Formula & Space group & Case & Functional & Remark & Result & experimental value \\
\hline
V2AgO6 & P-1 & - & LDA+U & - & maximum local spin moment 0.185 μ_B & - \\
tetragonal Pu2SOF2 & P-4m2 & P-4m2 order with 100% unlike pairs & HSE12 & - & maximum local spin moment 4.515 μ_B & - \\
rhombohedral NpO2F2 & R-3m & +1% uniaxial strain along [11-20] & HISS & - & maximum local spin moment 0.822 μ_B & - \\
tetragonal MnPt & P4/mmm & - & HSE03 & - & maximum local spin moment 4.248 μ_B & ordered moment 4.3 μB (tetragonal, for Mn, 290 K) \\
Zr2Ti2CrN5 & Cm & spins up-up-down & r²SCAN & - & maximum local spin moment 2.316 μ_B; energy relative to the ferromagnetically initialized state 79.53 meV per Cr atom & - \\
trigonal PtCo8Nb3 & P3m1 & at 12 GPa & PBEsol & - & maximum local spin moment 0.507 μ_B & - \\
triclinic Fe3As2O8 & P-1 & +1% biaxial strain in the (001) plane & HISS & - & maximum local spin moment 3.564 μ_B & - \\
rhombohedral Cr2NiScO6 & R3 & - & HSE06 & not the ground state & maximum local spin moment 2.796 μ_B & - \\
rhombohedral NiF3 & R-3 & - & r²SCAN & - & maximum local spin moment 1.560 μ_B & - \\
tetragonal MnRbAs & P4/nmm & - & HSE06 & doubtful: this method may have relaxed the cell to another structure than the given one & maximum local spin moment 4.143 μ_B & ordered moment 4.05 μB (for Mn, at 10.6 K, by neutron diffraction) \\
tetragonal O & P41212 & at 2 GPa & PBEsol+D3 & - & maximum local spin moment 1.000 μ_B & - \\
tetragonal CoHgMnF6 & P42nm & - & r²SCAN & - & maximum local spin moment 4.630 μ_B & - \\
cubic CrInCs2Cl6 & Fm-3m & on the lattice of Cs2InCrBr6 & r²SCAN & - & maximum local spin moment 2.889 μ_B & - \\
tetragonal V2Ca3O7 & I4/mmm & - & HSE06 & - & maximum local spin moment 1.038 μ_B & - \\
orthorhombic MnCrSb2O8 & Cmmm & +2.25% shear strain between [010] and [100] & r²SCAN & - & maximum local spin moment 3.708 μ_B; strain energy 0.661 meV/atom; tangential stress 0.844 GPa & - \\
rhombohedral AlCoF6 & R-3 & - & HSE06 & - & maximum local spin moment 3.356 μ_B & - \\
rhombohedral Cm3CdO4 & R-3m & - & LDA+U & - & maximum local spin moment 6.477 μ_B & - \\
Rb2CoF6 & Fm-3m & on the lattice of Cs2CoF6 & r²SCAN & - & maximum local spin moment 3.462 μ_B & - \\
cubic Fe5Y3O12 & Ia-3d & - & r²SCAN & - & maximum local spin moment 4.141 μ_B & ordered moment 3.75 μB (garnet, for Fe, octahedral (a) site, polarized neutron diffraction) \\
Rb2CuCrCl6 & P-3m1 & spins up-up-down & r²SCAN & - & maximum local spin moment 2.732 μ_B; energy relative to the ferromagnetically initialized state -0.002 meV per Cr atom & - \\
CsOsBr6 & R-3m & - & HSE06 & - & maximum local spin moment 2.201 μ_B & - \\
CrP2Se6 & R3 & - & HSE06 & - & maximum local spin moment 3.080 μ_B & - \\
trigonal Bi2CoO6 & P-31m & - & HSE06 & - & maximum local spin moment 2.740 μ_B & - \\
BaLaFeNbO6 & I-4 & - & HSE06 & - & maximum local spin moment 3.823 μ_B & - \\
triclinic ReTe2Cl12 & P-1 & +2.4% uniaxial strain along [001] & r2SCAN-L & - & maximum local spin moment 2.217 μ_B & - \\
orthorhombic VZr2HfS8 & C222 & - & HSE06 & - & maximum local spin moment 1.283 μ_B & - \\
tetragonal CrLaCl2F4 & I4/mmm & +1% biaxial strain in the (001) plane & SOGGA11 & - & maximum local spin moment 2.775 μ_B; MAE per atom (> 0 for easy axis) 0.004 meV/atom; MAE per unit volume (positive for easy-axis anisotropy) 0.026 MJ/m³; element-resolved orbital moment for the most magnetic element -0.047 μ_B & - \\
Li2MnCl4 & I-42m & - & r²SCAN & - & maximum local spin moment 4.278 μ_B & - \\
hexagonal VCsCl3 & P63/mmc & - & rSCAN & - & maximum local spin moment 2.618 μ_B & ordered moment 1.97 μB (CsNiCl3 type, for V) \\
cubic ReU3O12 & Im-3m & +0.75% biaxial strain in the (110) plane & PBEsol & - & maximum local spin moment 0.159 μ_B; strain energy 1.346 meV/atom; average in-plane normal stress (+ tensile, − compressive) 1.653 GPa & - \\
monoclinic YGdO4 & Cm & - & DD-RSH-CAM & - & maximum local spin moment 6.924 μ_B & - \\
orthorhombic C6H15Cl3CuN2O & Pna21 & - & rVV10 & - & maximum local spin moment 0.562 μ_B & - \\